Computed values

Formula; Space group; System; expt.; Functional; Remark; Result
WLuCa2O6; C2/m; -; -; HISS; -; electronic density of states near the Fermi level (within about 0.2 eV) 0.252 states/eV per atom
AlGa4AuSb6; P3m1; -; -; DFT (PBEsol); without LO-TO splitting; highest optical phonon frequency at Γ 310 1/cm
AlGa4N3As2; Imm2; -; -; HSE06 hybrid DFT; -; electronic density of states near the Fermi level (within about 0.2 eV) 0.025 states/eV per atom
Ga5InP4As2; P3m1; fixed InAl5P4As2 cell; -; PET-OMat-S (machine-learned potential); without LO-TO splitting; highest optical phonon frequency at Γ 360 1/cm
Se4O9; R-3; -; -; DFT-LDA; doubtful: it includes the strain energy of another functional's geometry; formation energy -0.8 eV atom⁻¹
VW; Fd-3m; -; -; PBEsol+DMFT; -; "maximum long-time d-shell magnetic moment in the paramagnetic phase 0.219 μB; highest instantaneous on-site magnetic moment of the d electrons 1.851 μB; quasiparticle mass enhancement 1.201"
SnScAgO4; I-4; -; -; DFT (PBEsol); -; calculated smallest valence-to-conduction band gap at the same k-point 1.362 eV
A15 RhNb3; -; -; volume 16.73 Å³/atom (diffraction); optB88-vdW; -; average volume per atom 17 Å³/atom
AlZnNiZr; P-3m1; -; -; HSE06 hybrid DFT; -; "C33 213.6 GPa; C44 67.48 GPa; ν (Hill average) 0.271; longitudinal sound velocity v_l (polycrystalline) 5.771 km s⁻¹; transverse elastic wave velocity in the polycrystal 3.235 km s⁻¹; Θ_D (elastic) 428.5 K"
CuLuSi; P6_3mc; biaxially strained by +3% in the (0001) plane; -; DFT (PBEsol); without LO-TO splitting; highest optical phonon frequency at Γ 294 1/cm
NbTaSr2O7; Cm; -; -; r2SCAN meta-GGA; -; "shortest Sr–neighbor distance in the first coordination shell 2.434 angstrom; maximum distance from Sr to its first-shell neighbors 2.554 angstrom"
alpha-AlF3; R-3c; -; refractive index 1.376; r2SCAN+D3(BJ)-ATM; -; "mean electronic dielectric constant ε_∞ 1.941; directionally averaged long-wavelength refractive index 1.393; refractive index difference n_e − n_o 0.001"
2H-CrS2; P6_3/mmc; -; -; DFT-LDA; -; lowest zone-centre optic mode frequency (negative when imaginary) 23.24 1/cm
WMoIrRu; Pmmm; -; -; TM; -; "electronic density of states near the Fermi level (within about 0.2 eV) 0.769 states/eV per atom; ⟨v_F⟩ 6.026 10⁵ m/s"
SiGe7; P-4m2; -; -; HSE06 hybrid DFT; -; average volume per atom 23 Å³/atom
Na2TiTeO6; R3; -0.8% biaxial strain in the (0001) plane; -; HSE06 hybrid DFT; -; "cell parameter a 5.171 angstrom; c 15.92 angstrom; density 4.289 g/cm^3; average nearest-neighbor distance 1.985 angstrom; shortest Ti–neighbor distance in the first coordination shell 1.910 angstrom; maximum distance from Ti to its first-shell neighbors 2.017 angstrom"
Os2O5; C2/m; -; -; rSCAN; doubtful: it includes the strain energy of another functional's geometry; formation energy -0.9 eV atom⁻¹
AlLa5; Cmmm; -; -; PET-OMat-S (machine-learned potential); -; lowest zone-centre optic mode frequency (negative when imaginary) 42.17 1/cm
ilmenite-type ZnSiO3; -; -; ZnSiO3 (amorphous): refractive index 1.65 (at 589 nm); r2SCAN meta-GGA; -; "lowest zone-centre optic mode frequency (negative when imaginary) 147.6 1/cm; mean electronic dielectric constant ε_∞ 3.539; directionally averaged long-wavelength refractive index 1.881; refractive index difference n_e − n_o 0.025"
IrNbTaV; F-43m; -; -; optB88-vdW; -; average volume per atom 16 Å³/atom
Rb2SeCl4IBr; I4mm; +1.2% biaxial strain in the (110) plane; -; r2SCAN meta-GGA; -; (110) out-of-plane strain -1.021 %
BeCd4S4Se; R3m; -; -; DFT (PBEsol); without LO-TO splitting; highest optical phonon frequency at Γ 605 1/cm
AlB2N3; P-4m2; under 4.5 GPa; -; DFT (PBEsol); -; calculated smallest valence-to-conduction band gap at the same k-point 3.203 eV
V2Ta3TiN6; R32; -; -; r2SCAN+SOC; -; average volume per atom 10 Å³/atom